Calculated properties

r2SCAN+U predicts that K2CuMnF6 (space group P4/m) (remark: the magnetic order is undecided) has a largest atomic moment of 4.12 μB, a magnetisation of 0.34 T, a size of the spin polarisation at Fermi level of 100 % and a lead of parallel spins over the best other order of -41 meV per magnetic atom.
r2SCAN+rVV10 predicts that TlLaMnO4 (space group P4/nmm) (remark: the magnetic order is undecided) has a largest atomic moment of 2.28 μB, a magnetisation of 0.35 T and a lead of parallel spins over the best other order of 0.0 meV per magnetic atom.
r2SCAN+U predicts that Sr2CuTiO5 (space group P4mm) has a largest atomic moment of 0.48 μB, a magnetisation of 0.00 T and a lead of parallel spins over the best other order of -46 meV per magnetic atom.
r2SCAN gives Cu2HfO4 (space group I41/a) a largest atomic moment of 0.62 μB, a magnetisation of 0.00 T and a lead of parallel spins over the best other order of -1 meV per magnetic atom.
r2SCAN+rVV10 predicts that VPSO7 (space group P2_1) (remark: the magnetic order is undecided) has a largest atomic moment of 1.50 μB, a magnetisation of 0.18 T and a lead of parallel spins over the best other order of 0.6 meV per magnetic atom.
r2SCAN predicts that EuTiNb2N4 (space group P-3m1) has a largest atomic moment of 6.50 μB, a magnetisation of 0.90 T, a size of the spin polarisation at Fermi level of 91 % and a lead of parallel spins over the best other order of 13 meV per magnetic atom.
r2SCAN predicts that LaTi(BO3)2 (space group R-3) has a largest atomic moment of 0.71 μB, a magnetisation of 0.10 T and a lead of parallel spins over the best other order of 0.0 meV per magnetic atom.
r2SCAN+rVV10 predicts that Na2GdCl5 (space group Pnma) (remark: the magnetic order is undecided) has a largest atomic moment of 6.96 μB, a magnetisation of 0.44 T and a lead of parallel spins over the best other order of 0.0 meV per magnetic atom.
PBE predicts that MnSbS2Cl (space group Pnma) has a largest atomic moment of 4.17 μB, a magnetisation of 0.00 T and a lead of parallel spins over the best other order of -57 meV per magnetic atom.
r2SCAN+U predicts that Mg2MnCrO6 (space group P1) has a largest atomic moment of 2.63 μB, a magnetisation of 0.60 T and a lead of parallel spins over the best other order of 3 meV per magnetic atom.
r2SCAN predicts that SrBiRuO6 (space group P-31m) has a largest atomic moment of 1.63 μB and a magnetisation of 0.26 T.
r2SCAN+U+rVV10 gives PbMnO(BO3) (space group Pnma) a largest atomic moment of 3.31 μB, a magnetisation of 0.55 T and a lead of parallel spins over the best other order of 3 meV per magnetic atom.
r2SCAN+rVV10 predicts that Na3Co2S2Cl3 (space group I4/mmm) (remark: the magnetic order is undecided) has a largest atomic moment of 0.66 μB, a magnetisation of 0.08 T, a size of the spin polarisation at Fermi level of 44 % and a lead of parallel spins over the best other order of 0.0 meV per magnetic atom.
r2SCAN+U gives trirutile cobalt antimonate a largest atomic moment of 2.61 μB, a magnetisation of 0.00 T and a lead of parallel spins over the best other order of -4 meV per magnetic atom. As measured, it has an ordered moment of 3.3 μB (powder, for Co, neutron diffraction).
PBE gives Li2Sc5Ag (space group P-6m2) a largest atomic moment of 0.26 μB, a magnetisation of 0.00 T, a size of the spin polarisation at Fermi level of 0.0 % and a lead of parallel spins over the best other order of 0.0 meV per magnetic atom.
r2SCAN+U gives KNiRuO4 (space group P2_1/m) (remark: the magnetic order is undecided) a largest atomic moment of 1.56 μB, a magnetisation of 0.12 T, a size of the spin polarisation at Fermi level of 100 % and a lead of parallel spins over the best other order of -118 meV per magnetic atom.
r2SCAN predicts that potassium ozonide (KO3) (space group Imm2) (remark: the magnetic order is undecided) has a largest atomic moment of 0.29 μB, a magnetisation of 0.00 T and a lead of parallel spins over the best other order of 0.0 meV per magnetic atom.
PBE predicts that Co3IrBe4 (space group Cmmm) has a largest atomic moment of 0.46 μB, a magnetisation of 0.21 T, a size of the spin polarisation at Fermi level of 55 % and a lead of parallel spins over the best other order of 11 meV per magnetic atom.
r2SCAN+U+rVV10 gives Mn2CrCl6 (space group Pnnm) a largest atomic moment of 4.44 μB, a magnetisation of 0.00 T and a lead of parallel spins over the best other order of -27 meV per magnetic atom.
r2SCAN+U+rVV10 predicts that InCrO3 (space group R3c) (remark: the magnetic order is undecided) has a largest atomic moment of 2.45 μB, a magnetisation of 0.64 T and a lead of parallel spins over the best other order of 0.0 meV per magnetic atom. In the lab, InCrO3 (Pnma) shows an ordered moment of 2.5 μB (for Cr, 1.5 K, neutron powder diffraction).
r2SCAN predicts that Ce4B7C9 (space group Pmm2) has a largest atomic moment of 0.82 μB, a magnetisation of 0.00 T, a size of the spin polarisation at Fermi level of 0.0 % and a lead of parallel spins over the best other order of -13 meV per magnetic atom.
r2SCAN+U gives K3U4O12 (space group C2/m) (remark: the magnetic order is undecided) a largest atomic moment of 0.91 μB, a magnetisation of 0.03 T and a lead of parallel spins over the best other order of -5 meV per magnetic atom.
r2SCAN+U+rVV10 gives Rb4Fe3Cl12 (space group R-3m) a largest atomic moment of 3.98 μB, a magnetisation of 0.00 T and a lead of parallel spins over the best other order of -76 meV per magnetic atom.
r2SCAN+U predicts that KCoO2 (space group Pca21) has a largest atomic moment of 2.67 μB, a magnetisation of 0.00 T and a lead of parallel spins over the best other order of -131.4 meV per magnetic atom.